Formula; Space group; System; Method; Remark; Volume [Å³/atom]; measured
Ni3Co3Fe2; Pmmm; -1.2% uniaxial strain along [100]; MEAM (force field); -; 11; -
WVN2; R-3m; at 5 GPa; PBE; doubtful; 9; -
Nb4CN3; Pmm2; -; PBE; -; 11; -
Bi4Y2Mg3; P-43m; -; MACE-MPA-0 (machine-learned potential); -; 38; -
ScGe2TaO6; Amm2; -; r²SCAN; -; 13; -
PbSe; Cmcm; -; GFN1-xTB (tight binding); doubtful: it relaxed to a cell whose proportions differ from the given one's by over 8%; 26; PbSe (Fm-3m): volume = 28.67 Å³/atom (298 K, diffraction)
AlGa7P2As6; R3; +2.4% biaxial strain in the (0001) plane; GFN1-xTB (tight binding); -; 22; -
Cd5ZnTe6; P3m1; +1.5% biaxial strain in the (11-20) plane; PET-OMAD-S (machine-learned potential); -; 34; -
Al3In2P3As2; R3m; -; PBEsol; -; 23; -
Mg3SSeTe; P3m1; at 2 GPa; PBE; -; 27; -
SnSi7C8; R3m; +3% biaxial strain in the (0001) plane; PET-OMAD-S (machine-learned potential); -; 12; -
TiZr2Hf3N6; C2/m; +3.6% uniaxial strain along [001]; PBEsol; -; 11; -